WB4 (10-10) in #194 by r²SCAN → γ_surf 2.97 J m-2
Fe3AlSi2 (102) in #123, spin polarization neglected by r²SCAN → E_vac − E_F 4.48 eV
CaNiBN in P4/nmm by r²SCAN → E_form -0.98 eV atom⁻¹
Y3GaTe2 in Immm by r²SCAN → E_form -1.32 eV atom⁻¹
InAlO3 in #194 by full matrix elements in PBEsol, on HSE06's bands → mobility of holes computed using the full matrix elements 9.7 cm²/(V s)
Ca4RuO6 in #167 by Boltzmann equation in r²SCAN → proportion of κ_L due to wave-like phonon tunnelling at 300 K (Boltzmann equation, r2SCAN) 12.00 %, ⟨Γ/ω⟩ (phonon BTE, r2SCAN, 300 K) 2.10 %
CuNiMnO4 in Imma by r²SCANh → calculated minimum direct band gap 1.02 eV, D_calc 5.71 g/cc, energy relative to competing phases 54 meV atom⁻¹
RbY(SeO3)2 in #62 by r²SCAN → V/N 17.6 Å^3/atom; vs measured: volume 17.33 Å³/atom (298 K, diffraction)
Lu2(CN2)3 in #155, wavelength: 1064 by at 1064 nm, r²SCAN carried to HSE06's gap by Miller's rule → largest effective NLO coefficient among phase-matching directions at 1064 nm 2.92 pm/V, NLO FOM d²/n³ (phase-matched, 1064 nm) 1.80 pm²/V², powder d_eff (λ = 1064 nm) 2.06 pm/V, largest second-harmonic d coefficient for all-parallel polarisations at a fundamental wavelength of 1064 nm 2.99 pm/V
NbMnPd6 in #123 by r²SCAN → bulk modulus K 178 GPa
double perovskite Sr2CaWO6 in #14 by HSE06 → calculated band gap E_g 4.67 eV; vs measured: band gap 3.6 eV (powder, diffuse reflectance)
BaZn2O3 in #33 by DD-r²SCANH with spin-orbit coupling → DD-r²SCANH direct–fundamental gap difference E_g,dir − E_g 0.00 eV
CuCrTeO6 in #4 by r²SCAN+U → elastic shear modulus 80 GPa, Young's modulus E 211 GPa
Sc2WC2 in #12 by phonons alone in PBEsol, at 300 K → electron λ_mfp(300 K) 4.6 nm
Pt3Au2 in #166 by r²SCAN → D_calc 20.20 g/cc, energy relative to competing phases 34 meV atom⁻¹, energy of cohesion 4.74 eV atom⁻¹, N(E_F) 1.03 per eV per atom
Au3PTe4 in Pmn21 by r²SCAN+rVV10 → magnetic moment per atom 0.00 μB per atom